Computed values

Measurements on GaEu3O6 (Cmc21) find a volume of 14.07 Å³/atom (diffraction). GaEu$_3$O$_6$ (space group #36) was studied in r²SCAN, where its cell volume per atom equals 14.1 Å³/atom. Within r²SCAN+U, PaCr$_2$BeO$_6$ (space group #1) is found to have a cell volume per atom of 11.2 Å³/atom.